- CsPbI₃ (Pm3̄m, cubic): LDA volume 46 A^3/atom; vs observed: CsPbI3 (Pnma): volume = 47.46 Å³/atom (295 K, diffraction)
- GaAl₂Sb₃ (Cm, monoclinic), Cm ordering: PBE volume 30 A^3/atom